[GGA-PBEsol] tetragonal barium lead oxide: volume = 15.7 Å³/atom [measured: BaPbO3 (C2/m): volume = 15.47 Å³/atom (diffraction)]
[DFT-LDA] rhombohedral AgAl (R-3m, No. 166): volume = 15.8 Å³/atom
[SCAN] orthorhombic GeO8SiSn2 (Immm, No. 71): volume = 10.3 Å³/atom
[GGA-PBE] Si3Ge2C (Pm): volume = 17.5 Å³/atom
[PET-OMat-S+D3(BJ) (machine-learned potential)] rhombohedral InSSbTe2 (R3m, No. 160): volume = 28.4 Å³/atom
[PET-OMAD-S+D3(BJ) (machine-learned potential)] rhombohedral As3SbSc4Se8Te4 (R3m, No. 160): volume = 23.2 Å³/atom
[r²SCAN] orthorhombic AsGaSc2Ta2 (F222, No. 22): volume = 18.0 Å³/atom
[r²SCAN] TiNiSi4 (P4/mmm): volume = 14.6 Å³/atom
[GGA-PBE] rhombohedral ordered Cd0.5Zn0.5S (R3m, No. 160): volume = 22.9 Å³/atom
[GGA-PBE] L10 NiZn: volume = 12.1 Å³/atom [measured: volume = 12.19 Å³/atom (diffraction)]
[GGA-PBEsol] monoclinic AlGaO3 (Cm, No. 8): volume = 10.1 Å³/atom
[GGA-PBEsol] monoclinic Mo3N4Ta (C2/m, No. 12): volume = 10.0 Å³/atom
[PET-OMat-S (machine-learned potential)] trigonal CSi12Sn3 (P3m1, No. 156): volume = 21.1 Å³/atom
[PET-OMat-S (machine-learned potential)] rhombohedral Fe2HfMoSb2 (R3m, No. 160): volume = 17.8 Å³/atom
[GGA-PBEsol] B4SbP3 (P-43m): volume = 13.0 Å³/atom
[GGA-PBEsol] monoclinic Al5Ga3In2N10 (Pm, No. 6): volume = 9.5 Å³/atom